Calculated properties

WC gives cubic calcium zirconium trioxide an average volume per atom of 13.8 A^3/atom. Experimentally, it has a volume of 12.99 Å³/atom (diffraction).
rigid-ion Morse (force field) predicts that the calcium zinc oxide CaZn5O6 (P3m1, No. 156) has an average volume per atom of 12.6 A^3/atom.
PBE+D3(BJ) predicts that PtVSSe3 (P3m1, No. 156) ((0001)-plane biaxial strain: -4.5%) has an average volume per atom of 19.0 A^3/atom.
DFT (PBEsol) predicts that Sn3SiGe5C9 (P31m) has an average volume per atom of 13.0 A^3/atom.
PET-OMAD-S (machine-learned potential) predicts that GaInPSb (Pm, No. 6) has an average volume per atom of 26.7 A^3/atom.
DFT-LDA predicts that the magnesium cadmium zinc sulfide MgCd2ZnS4 (Pm, No. 6) ((001)-plane biaxial strain: -1.2%) has an average volume per atom of 21.8 A^3/atom.
SevenNet-l3i5 (machine-learned potential) predicts that the chromium tungsten molybdenum nitride Cr3WMo2N6 (Cm, No. 8) ([010] axis strained uniaxially by -3%) has an average volume per atom of 9.1 A^3/atom.
DFT (PBEsol) predicts that tetragonal PbTiO3 (P4mm) has an average volume per atom of 12.6 A^3/atom. In experiments on PbTiO3 (P4mm), the volume is 12.67 Å³/atom (158 K, diffraction).
GFN1-xTB (tight binding) gives Sn2Ge5Si (R3m) (-2% biaxial strain in the (0001) plane) an average volume per atom of 25.4 A^3/atom.
r²SCAN+rVV10 predicts that cubic cobaltous oxide (Fm-3m, No. 225) (remark: not the ground state) has an average volume per atom of 9.2 A^3/atom. Experimentally, it has a volume of 9.65 Å³/atom (diffraction).
DFT (PBE) predicts that Ag2In intermetallic (Cm, No. 8) ((001)-plane biaxial strain: +1.2%) has an average volume per atom of 20.0 A^3/atom.
DFT-LDA gives the gallium aluminum antimonide GaAlSb2 (P-4m2, No. 115) ([110] axis strained uniaxially by +2%) an average volume per atom of 28.3 A^3/atom.